DFT results

Task: estimate the PBEsol result for BaCa2Ti3O9 (Cmmm).
Answer: theoretical density 4.743 g cm⁻³, average distance from each atom to its closest neighbor 2.084 Å, unit cell dimension a 5.519 Å, lattice parameter b 16.47 Å, length of lattice vector c 3.890 Å and ⟨d⟩ from the Ca site to its 12 NNs 2.730 Å

Q: What does PBEsol give for Nb<sub>3</sub>VO<sub>8</sub> (Cmmm, no. 65) (+2.4% uniaxial strain along [001], other dimensions held)?
A: The density of states within about 0.4 eV of the Fermi energy is 0.502 states/eV per atom, the spin polarization P close to the Fermi level is 30.94 %, the largest on-site spin moment is 1.944 μB, the energy difference ΔE with respect to the unstrained lattice is 6.162 meV per atom and the stress along the uniaxial loading direction (positive for tension) is 7.767 GPa.

Task: estimate the PBEsol result for Ge<sub>5</sub>Si<sub>9</sub> (R3m, no. 160) (-0.5% biaxial strain in the (10-10) plane).
Answer: length of lattice vector c 66.42 Å, theoretical density 3.518 g cm⁻³, average distance from each atom to its closest neighbor 2.365 Å, d<sub>min</sub>(Ge–first shell) 2.382 Å, maximum distance from Ge to its first-shell neighbors 2.439 Å and (10-10) out-of-plane strain 0.275 %

Task: estimate the HSE06@PBE result for CdAl<sub>2</sub>Se<sub>2</sub>Te<sub>2</sub> (C2, no. 5) (+3% biaxial strain in the (001) plane, other dimensions held).
Answer: calculated bandgap 2.2 eV

Q: What does r2SCAN give for SnSi<sub>2</sub>CGe<sub>2</sub> (P3m1, no. 156) (-3% uniaxial strain along [0001])?
A: The mean transverse strain ε<sub>trans</sub> is 0.579 %.

Q: What does PBE give for a two-dimensional (2D) nanosheet of V<sub>2</sub>O<sub>2</sub>ClBr (+1.6% biaxial strain in its plane)?
A: The total density of states (TDOS) at E<sub>F</sub> is 0.839 states/eV per atom, the spin polarization P close to the Fermi level is 100 %, the largest on-site spin moment is 1.859 μB, the energy difference ΔE with respect to the unstrained lattice is 2.894 meV per atom and the avg. in-plane σ<sub>2D</sub> (tension > 0) is 1.335 N/m.

Task: estimate the PBEsol result for Sn3C5 (P-43m).
Answer: enthalpy of formation 1.1 eV/atom

Q: What does GFN1-xTB (tight binding) give for TiGe<sub>3</sub>C<sub>4</sub> (P3m1, no. 156)?
A: The lowest q = 0 optical phonon frequency ν<sub>opt</sub> (minus sign if imaginary) is 85.98 cm-1.

Task: estimate the MACE-MPA-0 (machine-learned potential) result for B20 CoSi (P213) (on the lattice of CoGe) (remark: without LO-TO splitting).
Answer: highest-frequency Γ mode without LO–TO splitting 348 cm-1
Experiment gives unstrained CoSi (B20 cubic, P213) a highest zone-centre phonon of 423.4 cm⁻¹ (single crystal, 40 K, inelastic neutron scattering).

Task: estimate the optB88-vdW result for Al<sub>2</sub>B<sub>4</sub>N<sub>5</sub>As (Amm2, no. 38) (remark: doubtful: it includes the strain energy of another functional's geometry).
Answer: enthalpy of formation -0.6 eV/atom

Task: estimate the LDA result for HfTi<sub>2</sub>TaSi<sub>8</sub> (Pm, no. 6).
Answer: calculated bandgap 0.0 eV

Task: estimate the PBE result for Mg<sub>5</sub>Cd<sub>2</sub>O<sub>7</sub> (I4/mmm, no. 139) (+3% biaxial strain in the (001) plane).
Answer: mean atomic volume 11 Å³/atom

Task: estimate the r2SCAN result for Li<sub>2</sub>PdAg (Fm-3m, no. 225).
Answer: lowest q = 0 optical phonon frequency ν<sub>opt</sub> (minus sign if imaginary) 110.1 cm-1

Task: estimate the AM05 result for Pb<sub>5</sub>SnS<sub>4</sub>Se<sub>2</sub> (P1, no. 1) (remark: doubtful: the gap is so narrow that the bands may be crossed or inverted).
Answer: calculated smallest direct gap 0.021 eV

Task: estimate the HSE06@PBE result for a two-dimensional (2D) nanosheet of Hf<sub>3</sub>S<sub>4</sub>Se<sub>2</sub> (-1.5% biaxial strain in its plane).
Answer: E<sub>vac</sub> − E<sub>CBM</sub> 4.7 eV

Q: What does r2SCAN give for Sc2AlN3 (P-3m1) (remark: doubtful: it includes the strain energy of another functional's geometry)?
A: The enthalpy of formation is -1.9 eV/atom.

Task: estimate the PBE result for NaLaTi<sub>2</sub>O<sub>6</sub> (sodium lanthanum titanate) (Cmmm, no. 65).
Answer: calculated smallest direct gap 2.012 eV

Q: What does PBEsol give for SnSi3 (P-4m2) (remark: doubtful: the gap is so narrow that the bands may be crossed or inverted)?
A: The calculated bandgap is 0.1 eV.

Task: estimate the MACE-MPA-0 (machine-learned potential) result for Al<sub>2</sub>Ru (Fm-3m, no. 225).
Answer: mean atomic volume 17 Å³/atom

Q: What does PBE+U give for Ba2V2O7 (Cmcm)?
A: The enthalpy of formation is -2.8 eV/atom.

Q: What does PBE give for CrNi<sub>6</sub>Al (P4/mmm, no. 123)?
A: The net magnetization is 0.2 μB/atom.

Q: What does PBEsol give for Zn2Sn2C3 (R3m)?
A: The enthalpy of formation is 0.9 eV/atom.

Task: estimate the HSE06@PBE result for Na<sub>2</sub>LaYO<sub>4</sub> (C2/m, no. 12) (-3% uniaxial strain along [100]).
Answer: calculated smallest direct gap 5.818 eV

Q: What does SCAN give for GeBiSbTe4 (I-4m2) (remark: doubtful: it includes the strain energy of another functional's geometry)?
A: The enthalpy of formation is 0.0 eV/atom.